Simulation summary

formula  space group  system  lab value  functional  result
MgYAu4 intermetallic  #216  -  -  DFT-r2SCAN  theoretical density 12.51 g/cm³; average nearest-neighbor distance 2.918 Å; lattice parameter a 7.821 Å; ⟨dNN⟩ (Au site, 6-fold coordination) 2.765 Å
Li2TiTeO6  Fm-3m  -  -  DFT-r2SCAN  theoretical density 4.269 g/cm³; average nearest-neighbor distance 2.053 Å; lattice parameter a 7.629 Å; ⟨dNN⟩ (Li site, 12-fold coordination) 2.697 Å
IrRu3 intermetallic  #194  -  -  DFT-r2SCAN  theoretical density 14.99 g/cm³; average nearest-neighbor distance 2.655 Å; lattice parameter a 5.435 Å; unit cell dimension c 4.289 Å; average distance between Ru and its 12 nearest neighbours 2.687 Å; average distance between Ir and its 12 nearest neighbours 2.690 Å
BaIr intermetallic  #166  under 6 GPa pressure  -  DFT-r2SCAN  theoretical density 10.46 g/cm³; average nearest-neighbor distance 2.861 Å; shortest Ir nearest-neighbour distance 2.558 Å; maximum first-shell Ir–neighbour separation r_max 2.558 Å; relative volume change -28.72 %
Ti4TaWAl6 intermetallic  #12  -  -  DFT-r2SCAN  theoretical density 6.257 g/cm³; average nearest-neighbor distance 2.771 Å; lattice parameter a 7.943 Å; lattice parameter b 8.164 Å; unit cell dimension c 6.204 Å; ∠(a, c) of the conventional cell 108.7 deg
tin lead titanium oxide SnPbTi2O6  #107  -  -  DFT-r2SCAN  theoretical density 6.470 g/cm³; average nearest-neighbor distance 1.970 Å; lattice parameter a 5.416 Å; unit cell dimension c 9.060 Å; average distance between Pb and its 8 nearest neighbours 2.651 Å; average distance between Sn and its 8 nearest neighbours 2.592 Å
Sn2HfS3Se3  #156  -  -  r2SCAN+D3(BJ)  theoretical density 5.665 g/cm³; average nearest-neighbor distance 2.612 Å; lattice parameter a 3.725 Å; unit cell dimension c 18.27 Å; ⟨dNN⟩ (Hf site, 6-fold coordination) 2.612 Å
Li2BaCaSbAs  #12  -  -  DFT-HSE06  theoretical density 4.179 g/cm³; average nearest-neighbor distance 2.878 Å; lattice parameter a 18.15 Å; lattice parameter b 4.682 Å; unit cell dimension c 8.112 Å; ∠(a, c) of the conventional cell 116.5 deg
Lu2Zn2AsSbO2  P4mm  -  -  DFT-r2SCAN  theoretical density 8.333 g/cm³; average nearest-neighbor distance 2.398 Å; lattice parameter a 3.944 Å; unit cell dimension c 9.088 Å; ⟨dNN⟩ (Lu site, 4-fold coordination) 2.220 Å
InNbO4  P2/c  -  a = 4.836, b = 5.771, c = 5.144 Å (powder X-ray diffraction, on the paper's own axes)  DFT-r2SCAN  theoretical density 6.218 g/cm³; average nearest-neighbor distance 1.955 Å; lattice parameter a 4.858 Å; lattice parameter b 5.798 Å; unit cell dimension c 5.153 Å; ∠(a, c) of the conventional cell 91.02 deg
rubidium lithium silver telluride RbLiAg2Te2  #164  -  -  DFT-HSE06  theoretical density 5.503 g/cm³; average nearest-neighbor distance 2.999 Å; lattice parameter a 4.734 Å; unit cell dimension c 8.757 Å; ⟨dNN⟩ (Li site, 12-fold coordination) 3.142 Å
Ti4CuAg  P4/mmm  -  -  DFT-PBEsol  theoretical density 6.391 g/cm³; average nearest-neighbor distance 2.738 Å; lattice parameter a 2.905 Å; unit cell dimension c 11.17 Å; ⟨dNN⟩ (Cu site, 12-fold coordination) 2.747 Å
thallium copper sulfide TlCu4S3  #123  -  a = 3.894 Å (300 K, powder X-ray diffraction)  DFT-PBEsol  theoretical density 6.880 g/cm³; average nearest-neighbor distance 2.422 Å; lattice parameter a 3.795 Å; unit cell dimension c 9.298 Å; ⟨dNN⟩ (Tl site, 20-fold coordination) 3.550 Å
MgYZnGa intermetallic  #216  -  -  DFT-r2SCAN  theoretical density 5.163 g/cm³; average nearest-neighbor distance 2.960 Å; lattice parameter a 6.836 Å; ⟨dNN⟩ (Zn site, 8-fold coordination) 2.960 Å
mercury zinc sulfide HgZnS2  #160  -  -  DFT-r2SCAN  theoretical density 6.057 g/cm³; average nearest-neighbor distance 2.402 Å; lattice parameter a 3.972 Å; unit cell dimension c 39.74 Å; ⟨dNN⟩ (S site, 4-fold coordination) 2.455 Å
indium gallium aluminum arsenide InGa2Al2As5  #44  -  -  DFT-r2SCAN  theoretical density 4.750 g/cm³; average nearest-neighbor distance 2.478 Å; lattice parameter a 4.068 Å; lattice parameter b 4.071 Å; unit cell dimension c 28.82 Å; ⟨dNN⟩ (As site, 4-fold coordination) 2.495 Å
Ag2InBO4  #82  -  -  DFT-HSE06  theoretical density 6.742 g/cm³; average nearest-neighbor distance 1.781 Å; lattice parameter a 4.951 Å; unit cell dimension c 8.145 Å; ⟨dNN⟩ (In site, 4-fold coordination) 2.051 Å
magnesium copper gallium telluride Mg2CuGaTe4  #121  -  -  DFT-r2SCAN  theoretical density 4.717 g/cm³; average nearest-neighbor distance 2.662 Å; lattice parameter a 6.225 Å; unit cell dimension c 12.58 Å; ⟨dNN⟩ (Te site, 4-fold coordination) 2.707 Å
Li2Pb2PSb  #160  -  -  DFT-PBEsol  theoretical density 6.066 g/cm³; average nearest-neighbor distance 2.807 Å; lattice parameter a 4.421 Å; unit cell dimension c 28.20 Å; ⟨dNN⟩ (Pb site, 10-fold coordination) 3.293 Å
Hf2Mo3VC6  P3m1  -  -  DFT-r2SCAN  theoretical density 9.888 g/cm³; average nearest-neighbor distance 2.182 Å; lattice parameter a 3.120 Å; unit cell dimension c 15.29 Å; ⟨dNN⟩ (Mo site, 6-fold coordination) 2.197 Å
cadmium tin sulfide CdSnS3  #148  -  -  r2SCAN+D3(BJ)  theoretical density 4.941 g/cm³; average nearest-neighbor distance 2.543 Å; lattice parameter a 6.550 Å; unit cell dimension c 17.76 Å; ⟨dNN⟩ (Cd site, 3-fold coordination) 2.557 Å
RuIrNi2Si8  P4/mmm  -  -  DFT-r2SCAN  theoretical density 6.280 g/cm³; average nearest-neighbor distance 2.362 Å; lattice parameter a 5.497 Å; unit cell dimension c 5.559 Å; ⟨dNN⟩ (Ir site, 8-fold coordination) 2.446 Å
ZrSeH2  #160  -  -  DFT-HSE06  theoretical density 5.883 g/cm³; average nearest-neighbor distance 2.177 Å; lattice parameter a 3.494 Å; unit cell dimension c 13.79 Å; ⟨dNN⟩ (Se site, 14-fold coordination) 2.888 Å
sodium copper oxide NaCu3O2  #164  -  -  DFT-HSE06  theoretical density 4.112 g/cm³; average nearest-neighbor distance 2.058 Å; lattice parameter a 5.203 Å; ⟨dNN⟩ (Na site, 18-fold coordination) 3.298 Å
Cr3ReFe2Al2  Fmmm  -  -  DFT-PBEsol  theoretical density 8.921 g/cm³; average nearest-neighbor distance 2.443 Å; lattice parameter a 5.755 Å; lattice parameter b 7.897 Å; unit cell dimension c 8.321 Å; average distance between Cr and its 14 nearest neighbours 2.651 Å
strontium tungsten oxide SrWO4  #166  -  SrWO4 (scheelite, I41/a): density 6.354 g/cm³  DFT-r2SCAN  theoretical density 7.659 g/cm³; average nearest-neighbor distance 2.054 Å; lattice parameter a 3.706 Å; unit cell dimension c 18.34 Å; ⟨dNN⟩ (W site, 2-fold coordination) 1.859 Å
Ga3AlPN3  Pm  -  -  DFT-HSE06  theoretical density 4.908 g/cm³; average nearest-neighbor distance 1.993 Å; lattice parameter a 5.423 Å; lattice parameter b 3.320 Å; unit cell dimension c 5.809 Å; ∠(a, c) of the conventional cell 90.44 deg
Cs3SbS3  #160  -  -  DFT-r2SCAN  theoretical density 3.836 g/cm³; average nearest-neighbor distance 2.865 Å; lattice parameter a 11.38 Å; unit cell dimension c 7.139 Å; ⟨dNN⟩ (Sb site, 3-fold coordination) 2.425 Å
indium gallium yttrium arsenide InGaY4As6  #8  -  -  DFT-r2SCAN  theoretical density 4.783 g/cm³; average nearest-neighbor distance 2.658 Å; lattice parameter a 14.60 Å; lattice parameter b 4.519 Å; unit cell dimension c 10.42 Å; ∠(a, c) of the conventional cell 90.59 deg
Cs4Ag2CuAuTe4  #44  -  -  DFT-PBEsol  theoretical density 6.012 g/cm³; average nearest-neighbor distance 3.058 Å; lattice parameter a 4.669 Å; lattice parameter b 22.26 Å; unit cell dimension c 8.071 Å; average distance between Au and its 3 nearest neighbours 2.766 Å
NbTe3Se8  #12  -  -  r2SCAN+D3(BJ)  theoretical density 5.748 g/cm³; average nearest-neighbor distance 2.687 Å; lattice parameter a 11.88 Å; lattice parameter b 7.952 Å; unit cell dimension c 6.773 Å; ∠(a, c) of the conventional cell 90.52 deg
potassium lithium sulfide KLiS  #129  -  a = 4.318, c = 6.962 Å (X-ray diffraction)  DFT-HSE06  theoretical density 2.002 g/cm³; average nearest-neighbor distance 2.744 Å; lattice parameter a 4.311 Å; unit cell dimension c 6.971 Å; ⟨dNN⟩ (K site, 9-fold coordination) 3.223 Å